DFT results

AM05 predicts that Cr1 Si6 V2 in #21 has a D(E) averaged from about 0.2 eV below to about 0.2 eV above E_F of 0.575 states/eV per atom. r2SCAN meta-GGA gives Cu2 P2 U1 in #164 (+1.5% biaxial strain in the (10-10) plane) a D(E) averaged from about 0.2 eV below to about 0.2 eV above E_F of 0.343 states/eV per atom, a near-E_F spin polarization of 90.96 % and a maximum spin magnetic moment on a single atom of 2.078 μB. In experiments on unstrained Cu2 P2 U1 (P-3m1), the ordered moment is 2 μB (for U). HSE06 hybrid DFT predicts that Zr6RuGa2 in P-62m has a D(E) averaged from about 0.2 eV below to about 0.2 eV above E_F of 0.789 states/eV per atom, a VRH shear modulus G of 56.43 GPa, a VRH Young's modulus of 145.7 GPa, a C11 of 191.0 GPa, a C12 of 89.93 GPa and a C13 of 75.21 GPa. WC predicts that Al3 Co2 in #164 (+2% biaxial strain in the (11-20) plane) has a D(E) averaged from about 0.2 eV below to about 0.2 eV above E_F of 0.810 states/eV per atom. WC gives ζ′-Au5Sn (remark: doubtful: the k-mesh, or the interpolation on it, may be too coarse) a D(E) averaged from about 0.2 eV below to about 0.2 eV above E_F of 0.281 states/eV per atom. r2SCAN meta-GGA predicts that Mg2Ni2Ga3 in C2/m has a D(E) averaged from about 0.2 eV below to about 0.2 eV above E_F of 0.282 states/eV per atom. vdW-DF-cx gives Hg1 Pb3 Te4 in #123 (at 6 GPa) (remark: doubtful: the average over energy may be far from the value at the Fermi level itself, and can even change the other way) a D(E) averaged from about 0.2 eV below to about 0.2 eV above E_F of 0.261 states/eV per atom. DFT (PBEsol) gives Pd4 Pt3 Sn1 in #12 a D(E) averaged from about 0.2 eV below to about 0.2 eV above E_F of 1.048 states/eV per atom. mBEEF predicts that Al4 Co1 Cu2 in #12 (+3% biaxial strain in the (001) plane) has a D(E) averaged from about 0.2 eV below to about 0.2 eV above E_F of 0.470 states/eV per atom. r2SCAN+rVV10 gives a free-standing 2D crystal of Se4 Sn1 Zr1 (-0.5% biaxial strain in its plane) a D(E) averaged from about 0.2 eV below to about 0.2 eV above E_F of 0.136 states/eV per atom. r2SCAN+SOC gives F6 K1 Rb2 Ru1 in #225 (remark: doubtful: the average over energy may be far from the value at the Fermi level itself, and can even change the other way) a D(E) averaged from about 0.2 eV below to about 0.2 eV above E_F of 0.720 states/eV per atom. DFT (PBEsol) predicts that Au4In in Imma has a D(E) averaged from about 0.2 eV below to about 0.2 eV above E_F of 0.302 states/eV per atom. r2SCAN meta-GGA gives Ir1 Ni7 in #225 a D(E) averaged from about 0.2 eV below to about 0.2 eV above E_F of 1.249 states/eV per atom, a near-E_F spin polarization of -69.30 % and a maximum spin magnetic moment on a single atom of 0.885 μB. DFT (PBEsol) gives Mn2SSe in I41/amd (on the lattice of Mg2SSe) a D(E) averaged from about 0.2 eV below to about 0.2 eV above E_F of 0.487 states/eV per atom, a near-E_F spin polarization of -1.16 % and a maximum spin magnetic moment on a single atom of 4.212 μB. HSE12s predicts that NiAs-type NbS in P63/mmc (at 5 GPa) has a D(E) averaged from about 0.2 eV below to about 0.2 eV above E_F of 0.524 states/eV per atom and a mean magnitude of the group velocity on the Fermi surface of 6.799 10⁵ m/s. r2SCAN meta-GGA gives Ag3 Ba2 Ni1 Si2 in #156 (at 4 GPa) a D(E) averaged from about 0.2 eV below to about 0.2 eV above E_F of 0.407 states/eV per atom. WC gives inverse Heusler Fe2CoGe (-2% biaxial strain in the (110) plane) a D(E) averaged from about 0.2 eV below to about 0.2 eV above E_F of 0.438 states/eV per atom, a mean magnitude of the group velocity on the Fermi surface of 3.977 10⁵ m/s, a near-E_F spin polarization of 37.72 % and a maximum spin magnetic moment on a single atom of 2.602 μB. HSE06 hybrid DFT gives Ba1 Ni1 Pb2 in #63 a D(E) averaged from about 0.2 eV below to about 0.2 eV above E_F of 0.505 states/eV per atom, a VRH shear modulus G of 23.86 GPa, a VRH Young's modulus of 61.59 GPa, a Poisson's ratio (Voigt–Reuss–Hill average) of 0.290, a v_L (polycrystal) of 2.995 km/s and a transverse elastic wave velocity in the polycrystal of 1.628 km/s. vdW-DF-cx predicts that cobalt diboride in #59 has a D(E) averaged from about 0.2 eV below to about 0.2 eV above E_F of 0.653 states/eV per atom. r2SCAN meta-GGA predicts that Ba3Ga4Ge2 in C2/m (+0.75% biaxial strain in the (001) plane) has a D(E) averaged from about 0.2 eV below to about 0.2 eV above E_F of 0.386 states/eV per atom, an E_strained − E_unstrained of 0.841 meV atom⁻¹ and an average in-plane stress (σ_xx + σ_yy)/2 (tensile > 0) of 0.739 GPa. DFT-LDA gives Ru3 Si1 in #225 a D(E) averaged from about 0.2 eV below to about 0.2 eV above E_F of 1.700 states/eV per atom, a mean magnitude of the group velocity on the Fermi surface of 2.016 10⁵ m/s, a near-E_F spin polarization of 6.67 % and a maximum spin magnetic moment on a single atom of 0.507 μB. HSE06 hybrid DFT predicts that NbV4Rh in F-43m has a D(E) averaged from about 0.2 eV below to about 0.2 eV above E_F of 0.809 states/eV per atom. r2SCAN meta-GGA gives VWMnGe in F-43m (remark: not the ground state; doubtful) a D(E) averaged from about 0.2 eV below to about 0.2 eV above E_F of 0.784 states/eV per atom and a mean magnitude of the group velocity on the Fermi surface of 3.271 10⁵ m/s. HSE06 hybrid DFT predicts that Cd4 Pb1 S3 Te2 in #139 has a D(E) averaged from about 0.2 eV below to about 0.2 eV above E_F of 0.076 states/eV per atom. PBEsol+D3(BJ) gives Ba1 Sb1 in #194 a D(E) averaged from about 0.2 eV below to about 0.2 eV above E_F of 1.290 states/eV per atom and a mean magnitude of the group velocity on the Fermi surface of 3.051 10⁵ m/s. TM predicts that Au1 O2 Pt1 in #10 (-3% uniaxial strain along [001]) has a D(E) averaged from about 0.2 eV below to about 0.2 eV above E_F of 0.378 states/eV per atom. AM05 predicts that ZrRhAl5 in P4/mmm (-2.4% biaxial strain in the (100) plane) has a D(E) averaged from about 0.2 eV below to about 0.2 eV above E_F of 0.323 states/eV per atom. OFR2 predicts that Co4 Mo1 Ti5 in #123 (+2.25% biaxial strain in the (001) plane) has a D(E) averaged from about 0.2 eV below to about 0.2 eV above E_F of 1.024 states/eV per atom. r2SCAN+rVV10 predicts that PdNi2InSb in P3m1 has a D(E) averaged from about 0.2 eV below to about 0.2 eV above E_F of 0.508 states/eV per atom. MGGAC predicts that TaFe2Al in P4/mmm (on the lattice of VFe2Al) has a D(E) averaged from about 0.2 eV below to about 0.2 eV above E_F of 0.177 states/eV per atom and a mean magnitude of the group velocity on the Fermi surface of 4.094 10⁵ m/s. optB88-vdW gives La3 Ru2 Zn4 in #12 a D(E) averaged from about 0.2 eV below to about 0.2 eV above E_F of 0.593 states/eV per atom. DFT (PBEsol) gives Ge4 Nb3 Ti3 in #38 (+2% biaxial strain in the (001) plane, other dimensions held) a D(E) averaged from about 0.2 eV below to about 0.2 eV above E_F of 0.419 states/eV per atom, an E_strained − E_unstrained of 13.84 meV atom⁻¹ and an average in-plane stress (σ_xx + σ_yy)/2 (tensile > 0) of 6.853 GPa.